{"compound": "InPbTe2", "space_group": "No. 123", "method": "GGA-PBEsol", "remark": "doubtful", "mean Fermi velocity ⟨vF⟩ [10⁵ m/s]": 5.657}
{"compound": "LaSc3Co4Ge2Si2", "space_group": "No. 107", "system": "(001) in-plane biaxial strain of -1%", "method": "r²SCAN", "density of states N(E) averaged over approximately EF ± 0.4 eV [states/eV per atom]": 0.613, "energy relative to the unstrained structure [meV/atom]": 1.570, "direction-averaged in-plane stress σip (positive for tension) [GPa]": -1.804}
{"compound": "Mg4SSe2Te", "space_group": "No. 121", "method": "GGA-PBEsol", "stiffness matrix element C33 [GPa]": 56.92, "stiffness matrix element C44 [GPa]": 22.18, "Poisson's ratio from the Hill-averaged bulk and shear moduli": 0.358, "longitudinal sound velocity vl (polycrystalline) [km/s]": 4.554, "polycrystalline transverse sound velocity [km/s]": 2.140, "ΘD (elastic) [K]": 239.8}
{"compound": "CsPO2", "space_group": "No. 152", "method": "SevenNet-0 (machine-learned potential)", "remark": "without LO-TO splitting", "top zone-centre optical mode [cm⁻¹]": 1117}
{"compound": "KRhGeS4", "space_group": "No. 74", "method": "GGA-PBEsol", "onset of the high-absorption region (α ≥ 10/μm) [eV]": 1.593, "reflectance R at λ = 589 nm [%]": 39.26, "refractive index n (λ = 589 nm)": 3.993, "k at 589 nm": 1.168, "refractive index n (λ = 193 nm)": 1.691, "k at 193 nm": 1.815}
{"compound": "CTe2", "space_group": "No. 136", "method": "DD-r²SCANH", "calculated smallest valence-to-conduction band gap at the same k-point [eV]": 2.958}
{"compound": "SrTa2O6", "space_group": "No. 123", "method": "MN12-L", "remark": "doubtful", "harmonic average of the effective mass of holes over crystal directions [m_e]": 1.445}
{"compound": "FeIr6Cu", "space_group": "No. 123", "system": "uniaxial [110] strain of -1.2%", "method": "GGA-PBEsol", "volume [Å3/atom]": 13.4}
{"compound": "C4H6N6O3", "space_group": "No. 15", "system": "at p = 4 GPa", "method": "DD-RSH-CAM", "calculated energy band gap [eV]": 5.07}
{"compound": "Ba2SnTiO6", "space_group": "No. 225", "method": "GGA-PBEsol", "E_form [eV/atom]": -2.77}
{"compound": "BeCu2GeS4", "space_group": "No. 82", "method": "HSE", "volume [Å3/atom]": 17.3}
{"compound": "Ti2Cu3", "space_group": "No. 139", "system": "+0.75% [001]/[100] shear strain", "method": "HISS", "calculated energy band gap [eV]": 0.00}
{"compound": "AuCu2Sn3", "space_group": "P63/mmc", "method": "MS2", "density of states N(E) averaged over approximately EF ± 0.4 eV [states/eV per atom]": 0.327}
{"compound": "Sr3Pb2O7", "space_group": "No. 63", "method": "GGA-PBEsol", "E_form [eV/atom]": -1.98}
{"compound": "Ba2InSnAs", "space_group": "No. 11", "method": "GGA-PBEsol", "E_form [eV/atom]": -0.80}
{"compound": "C6H14F2N2O10Sn2", "space_group": "P-1", "system": "at 1 GPa", "method": "sX-LDA", "calculated energy band gap [eV]": 3.61}
{"compound": "C10H8BrAs3O2", "space_group": "P21/m", "method": "rVV10", "CBM effective mass [m_e]": 3.10}
{"compound": "Zr3HfCN3", "space_group": "P4/mmm", "method": "HSE", "stiffness matrix element C33 [GPa]": 567.5, "stiffness matrix element C44 [GPa]": 172.2, "Poisson's ratio from the Hill-averaged bulk and shear moduli": 0.214, "longitudinal sound velocity vl (polycrystalline) [km/s]": 7.741, "polycrystalline transverse sound velocity [km/s]": 4.669, "ΘD (elastic) [K]": 670.7}
{"compound": "CCl3F3Ge", "space_group": "No. 12", "system": "uniaxial [100] strain of +3%", "method": "rVV10", "energy relative to the unstrained structure [meV/atom]": 0.891, "uniaxial stress (+ tensile, − compressive) [GPa]": 0.435}
{"compound": "B20 PtAl", "system": "uniaxial [110] strain of +1.5%", "method": "r²SCAN+SOC", "density of states N(E) averaged over approximately EF ± 0.2 eV [states/eV per atom]": 0.192, "energy relative to the unstrained structure [meV/atom]": 2.125, "uniaxial stress (+ tensile, − compressive) [GPa]": 3.070}
{"compound": "ZrMn2Ga3", "space_group": "No. 123", "method": "GGA-PBEsol", "theoretical density [g/cm^3]": 7.729, "nearest-neighbor distance averaged over all atoms [Å]": 2.628, "unit cell dimension a [Å]": 3.146, "cell parameter along the c axis [Å]": 8.904, "mean first-shell distance ⟨R⟩ for the Ga site [Å]": 2.815}
{"compound": "B2 MnPd", "system": "(001) in-plane biaxial strain of +2.4%", "method": "WC", "remark": "not the ground state", "volume [Å3/atom]": 14.7, "lab value": "unstrained MnPd (Pm-3m): volume 15.63 Å³/atom (diffraction)"}
{"compound": "Co4Cu", "space_group": "No. 87", "method": "GGA-PBEsol", "density of states N(E) averaged over approximately EF ± 0.2 eV [states/eV per atom]": 0.923, "spin polarisation near the Fermi level [%]": -62.63, "largest on-site spin moment [μ_B]": 1.638}
{"compound": "HfSnSe2Te2", "space_group": "No. 12", "method": "MS0", "density of states N(E) averaged over approximately EF ± 0.2 eV [states/eV per atom]": 0.404}